We ran PET-OMat-S (machine-learned potential) on hafnium titanate (I-4m2) and found that its mean atomic volume is 12.9 Å^3/atom.
We ran PBEsol on wurtzite aluminium nitride and found that its mean atomic volume is 10.5 Å^3/atom. Experiment gives it a volume of 10.43 Å³/atom (diffraction).
We ran MACE-MPA-0+D3(BJ) (machine-learned potential) on InCu2ScO4 (C2/m) and found that its mean atomic volume is 13.4 Å^3/atom.
We ran PBEsol on R-manganese(IV) oxide (remark: not the ground state) and found that its mean atomic volume is 9.9 Å^3/atom. Experiment gives MnO2 (Pnma) a volume of 9.85 Å³/atom (diffraction).
When GaInSe2 (P-3m1) is calculated with PBE+D3(BJ), the mean atomic volume is 26.9 Å^3/atom.
When rutile (titania) is calculated with rigid-ion Morse (force field), the mean atomic volume is 10.5 Å^3/atom. As measured, it has a volume of 10.39 Å³/atom (300 K, diffraction).
We ran PBE+D3(BJ) on β-gallium(II) selenide and found that its mean atomic volume is 24.5 Å^3/atom. When GaSe (P63/mmc) is measured, the volume is 24.13 Å³/atom (diffraction).
When In3Al2AsSb4 (R3m) is calculated with PET-OMat-S (machine-learned potential), the mean atomic volume is 32.5 Å^3/atom.
We ran r²SCAN on Al3InAsSb3 (R3m) and found that its mean atomic volume is 29.0 Å^3/atom.
We ran EAM (force field) on MoTi (P21/m) and found that its mean atomic volume is 16.6 Å^3/atom.
When Pb4TeSe3 (Pm-3m) is calculated with PBE, the mean atomic volume is 31.5 Å^3/atom.
We ran PET-OMat-S (machine-learned potential) on ReW2 (Fmmm) and found that its mean atomic volume is 15.8 Å^3/atom.